Within DFT (r2SCAN), berlinite (AlPO4) (P3121) (-2.4% biaxial strain in the (11-20) plane, other dimensions held) is found to have a calculated minimum direct energy gap of 6.784 eV. Within hybrid DFT (HSE06), Li7BiO6 (R3) (on the lattice of Li7TaO6) is found to have a calculated minimum direct energy gap of 4.136 eV. Within hybrid DFT (HSE06), a 2D sheet of InSbSeTe₂ (same cell size and shape as BiSbSeTe₂) is found to have a calculated minimum direct energy gap of 1.406 eV. SnO2 (P42/mnm) (on the lattice of TiO2) was studied in GW (G₀W₀@PBE), where its calculated minimum direct energy gap equals 5.016 eV. In experiments on unstrained SnO2 (rutile, P42/mnm), the band gap is 3.7 eV. Within B3LYP, InGaAlP₃ (P3m1, No. 156) is found to have a calculated minimum direct energy gap of 2.356 eV. MoCr₂Ge₆ (C222, No. 21) was studied in HSE03 (remark: doubtful: the step to a band edge, which was taken from another method's bands, may not hold here), where its calculated minimum direct energy gap equals 0.837 eV. Within PBE+D3, Cs₆CdZnBr₁₀ (I4̄2m, No. 121) (+3% equibiaxial strain in (001), other strain components zero) is found to have a calculated minimum direct energy gap of 3.258 eV. GaAlAsSb (Pmm2) was studied in HSE06+D3(BJ) (remark: doubtful: the step to a band edge, which was taken from another method's bands, may not hold here), where its calculated minimum direct energy gap equals 1.036 eV. Within GW (G₀W₀@PBE), SnGeO₄ (Cmmm, No. 65) is found to have a calculated minimum direct energy gap of 2.259 eV. 1T-SnSe₂ (uniaxial strain ∥ [0001]: -2.25%) was studied in PBE+D3(BJ), where its calculated minimum direct energy gap equals 0.605 eV. Experiment gives unstrained SnSe2 (CdI2 type, P-3m1) a smallest direct gap of 1.97 eV (single crystal, 77 K, allowed direct transitions, optical absorption edge). zinc-blende AlN was studied in DFT (PBE), where its calculated minimum direct energy gap equals 4.133 eV. Experimentally, AlN (F-43m) has a smallest direct gap of 5.93 eV (film, spectroscopic ellipsometry). SiGe (R-3m) (+1% biaxial strain in the (10-10) plane) was studied in hybrid DFT (HSE06), where its calculated minimum direct energy gap equals 0.952 eV. Within B3PW91, Ba2SeS (P4/mmm) (+1.2% biaxial strain in the (001) plane) is found to have a calculated minimum direct energy gap of 3.370 eV. HfO₂ (P4₂/nmc, No. 137) (+1.6% equibiaxial strain in (001), other strain components zero) was studied in PBE0@PBE, where its calculated minimum direct energy gap equals 7.157 eV. In experiments on unstrained HfO2 (monoclinic, P21/c), the smallest direct gap is 5.61 eV (powder, 300 K, diffuse reflectance). KNCO (R3m, No. 160) was studied in HSE06@PBE, where its calculated minimum direct energy gap equals 6.055 eV. tetragonal BaO₂ (I4/mmm, No. 139) (+2% [100] uniaxial strain, lateral dimensions fixed) was studied in hybrid DFT (HSE06), where its calculated minimum direct energy gap equals 3.697 eV. Within HSE06@PBE, beta-Si3N4 (P63/m) (started as P63) is found to have a calculated minimum direct energy gap of 5.952 eV. Experiment gives Si3N4 (c (cubic), Fd-3m) a band gap of 4.8 eV. Within DFT (PBE), LuYAl₂O₆ (R32, No. 155) (under 1.5 GPa) is found to have a calculated minimum direct energy gap of 5.293 eV. A 2D sheet of CdI₂ (in-plane εxx = εyy = +3%) was studied in HSE06@PBE, where its calculated minimum direct energy gap equals 3.634 eV. Within B3LYP, CaHgC2O6 (R-3) is found to have a calculated minimum direct energy gap of 4.919 eV. Within DFT (PBE), Ba₂BiTaO₆ (R3̄, No. 148) (-1% isotropic strain within the (0001) plane) is found to have a calculated minimum direct energy gap of 2.589 eV. As measured, Ba2BiTaO6 (R-3) has a band gap of 3.2 eV (film, 40 nm, optical absorption). Within PBE0@PBE, W₂TeO₉ (Cmmm, No. 65) (sheared by +4.5% between the [001] and [010] axes) is found to have a calculated minimum direct energy gap of 3.670 eV. Ga4TeSe3 (P3m1) (at 3 GPa) was studied in HSE06@PBE, where its calculated minimum direct energy gap equals 1.199 eV. BaSrZr₂O₆ (R3m, No. 160) was studied in r2SCAN0, where its calculated minimum direct energy gap equals 6.034 eV. GaAlPSb (Pmm2, No. 25) was studied in GW (G₀W₀@PBE) (remark: doubtful: the step to a band edge, which was taken from another method's bands, may not hold here), where its calculated minimum direct energy gap equals 0.822 eV. B₃N₂P (Imm2, No. 44) (sheared by +3% between the [001] and [100] axes) was studied in GW (G₀W₀@PBE), where its calculated minimum direct energy gap equals 1.764 eV. cubic SrTiO₃ (Pm3̄m, No. 221) (+1.6% isotropic strain within the (110) plane) was studied in DFT (PBE), where its calculated minimum direct energy gap equals 2.079 eV. When unstrained SrTiO3 (cubic perovskite, Pm-3m) is measured, the smallest direct gap is 3.77 eV (single crystal, 300 K, spectroscopic ellipsometry). α-BeO was studied in hybrid DFT (HSE06), where its calculated minimum direct energy gap equals 9.506 eV. Experiment gives it a band gap of 10.6 eV (wurtzite). Al₃Ta₃N₈ (P6̄, No. 174) (under 15 GPa) was studied in HSE06@PBE, where its calculated minimum direct energy gap equals 2.863 eV. Within DFT (PBE), Sc₂O₂Se (I4/mmm, No. 139) is found to have a calculated minimum direct energy gap of 2.012 eV. Within DFT (LDA), GaB₂N₂P (P3m1, No. 156) (under 4 GPa) is found to have a calculated minimum direct energy gap of 1.012 eV. ZnO (F-43m) was studied in HSE06@PBE, where its calculated minimum direct energy gap equals 2.397 eV. In the lab, it shows a band gap of 3.27 eV (zinc blende).